| compound | space group | case | measured | theory | remark | result |
|---|---|---|---|---|---|---|
| epsilon-FeSi | - | - | thermal conductivity 10 W/(m K) (298 K) | PET-MAD-S 1.6 (machine-learned potential) | - | lowest q = 0 optical phonon frequency ν_opt (minus sign if imaginary) 207.1 1/cm; average lattice thermal conductivity at 300 K 16.65 W/(m·K); average κ_L at 300 K (isotopically pure) 16.91 W/(m·K) |
| monoclinic Ba₂SrIn₂As₂P₂ | No. 8 | - | - | DFT (PBEsol) | - | atomic volume 28.1 Å³/atom |
| BeCd3S4 | P-43m | - | - | PET-OMat-S (machine-learned potential) | - | atomic volume 22.7 Å³/atom |
| monoclinic InSnBr₃ | No. 12 | - | - | HSE06 hybrid DFT | - | atomic volume 38.3 Å³/atom |
| hexagonal NbSe | No. 194 | in the unit cell of NbS | - | HISS | - | electronic density of states near the Fermi level (within about 0.2 eV) 0.469 states/eV per atom; average v_F 7.007 10⁵ m/s |
| cubic SrPbF₆ | No. 225 | in the unit cell of SrThF₆ | - | AM05+SOC | - | calculated minimum direct band gap 3.407 eV |
| chalcopyrite AgAlS₂ | No. 122 | pressurized to 1 GPa | AgAlS2 (I-42d) at ambient pressure: a = 5.695, c = 10.26 Å; AgAlS2 (chalcopyrite, I-42d) at ambient pressure: density 3.94 g/cm³ | r2SCAN meta-GGA | - | lattice parameter a 5.708 angstrom; c-axis lattice parameter 10.28 angstrom; mass per unit volume 3.945 g/cc; average nearest-neighbor distance 2.326 angstrom; distance from aluminum to the closest atom in its first coordination shell 2.251 angstrom; maximum first-shell bond length around aluminum 2.251 angstrom |
| Hf2TiS3Se3 | P3m1 | - | - | HSE06 hybrid DFT | - | calculated VBM–CBM gap 0.92 eV |
| orthorhombic Hg₂Cd₂SeTe₃ | No. 42 | - | - | r2SCAN meta-GGA | doubtful: the gap is so narrow that the bands may be inverted | directionally averaged hole effective mass (harmonic mean) 0.062 m_0 |
| hexagonal BaPdO₃ | No. 186 | uniaxial strain ∥ [112̄0]: -2.4% | - | r2SCAN meta-GGA | - | lattice parameter a 5.722 angstrom; c-axis lattice parameter 5.338 angstrom; mass per unit volume 6.509 g/cc; average nearest-neighbor distance 2.160 angstrom; distance from oxygen to the closest atom in its first coordination shell 2.006 angstrom; maximum first-shell bond length around oxygen 2.023 angstrom |
| tetragonal Zn₅SSe₄ | No. 119 | - | - | r2SCAN meta-GGA | - | electron effective mass m* 0.14 m_0 |
| orthorhombic LiAl₃ | No. 65 | - | - | DFT (PBEsol) | - | room-temperature resistivity 5.4 μΩ-cm |
| hexagonal V₄GaSiC₂ | No. 187 | - | - | r2SCAN+SOC | - | electronic density of states near the Fermi level (within about 0.2 eV) 0.487 states/eV per atom |
| orthorhombic Eu₂Pd₄AsP₃ | No. 38 | - | - | DFT (PBEsol) | without LO-TO splitting | highest-frequency Γ mode without LO–TO splitting 404 1/cm |
| tetragonal Ti₄As₅ | No. 87 | - | - | r2SCAN meta-GGA | without LO-TO splitting | highest-frequency Γ mode without LO–TO splitting 272 1/cm |
| RaAs2O6 | P-31m | - | - | r2SCAN+D3(BJ) | - | lowest q = 0 optical phonon frequency ν_opt (minus sign if imaginary) 83.25 1/cm; average electronic part of the relative permittivity 3.323; isotropically averaged refractive index n(λ → ∞) 1.823; Δn (n_e − n_o) -0.090 |
| monoclinic Sr₂CaSnTe₄ | No. 10 | - | - | HSE06 hybrid DFT | - | calculated VBM–CBM gap 2.32 eV |
| trigonal In₄Ga₂As₃Sb₃ | No. 156 | - | - | DFT (PBEsol) | - | atomic volume 29.5 Å³/atom |
| orthorhombic Ga₅N₂As₃ | No. 44 | in the unit cell of Ga₅N₂P₃ | - | r2SCAN meta-GGA | - | average nearest-neighbor distance 2.101 angstrom; ⟨d⟩ from the As site to its 4 NNs 2.347 angstrom |
| orthorhombic Y₄AsBiSb₂ | No. 65 | (001) in-plane biaxial strain of -3.6% | - | MACE-MPA-0 (machine-learned potential) | without LO-TO splitting | highest-frequency Γ mode without LO–TO splitting 215 1/cm |
| Ti2ZnN | P63/mmc | - | - | CHGNet 0.3.0 (machine-learned potential) | - | atomic volume 13.2 Å³/atom |
| pyrite PtN₂ | - | biaxially strained by +2.4% in the (001) plane, cell otherwise fixed | - | r2SCAN meta-GGA | - | calculated VBM–CBM gap 1.17 eV |
| orthorhombic In₃Ga₂N₅ | No. 44 | - | - | HSE06 hybrid DFT | - | calculated minimum direct band gap 1.170 eV |
| rhombohedral Ba₂OsBiO₆ | No. 148 | pressurized to 1.5 GPa | - | SevenNet-l3i5+D3(BJ) (machine-learned potential) | not the ground state; without LO-TO splitting | highest-frequency Γ mode without LO–TO splitting 716 1/cm |
| rhombohedral BaIr | No. 166 | pressurized to 2 GPa | - | r2SCAN+SOC | doubtful | magnetic moment per atom 0.20 Bohr magnetons per atom |
| tetragonal ScPt₂Ag | No. 123 | - | - | r2SCAN+rVV10 | - | electronic density of states near the Fermi level (within about 0.4 eV) 0.177 states/eV per atom |
| rhombohedral SrPdCl₆ | No. 148 | - | - | GW (G₀W₀@HSE06) | - | calculated VBM–CBM gap 3.84 eV |
| rhombohedral Sn₂Ge₃SiN₈ | No. 160 | uniaxial strain ∥ [0001]: +1.5% | - | r2SCAN meta-GGA | without LO-TO splitting | highest-frequency Γ mode without LO–TO splitting 891 1/cm |
| Al2Ge2O7 | C2/m | - | - | DFT (PBEsol) | - | electron effective mass m* 0.34 m_0 |
| CsBiN | C2/m | +1% biaxial strain in the (010) plane | - | HSE06 hybrid DFT | doubtful: it relaxed to a cell whose proportions differ from the given one's by over 8% | atomic volume 42.5 Å³/atom |
| monoclinic HfSn₂S₄Se₂ | No. 8 | - | - | PET-OMAD-S+D3(BJ) (machine-learned potential) | - | atomic volume 21.9 Å³/atom |
| hexagonal Cu₃Ge | No. 194 | - | - | WC | - | formation energy per atom -0.02 eV/atom |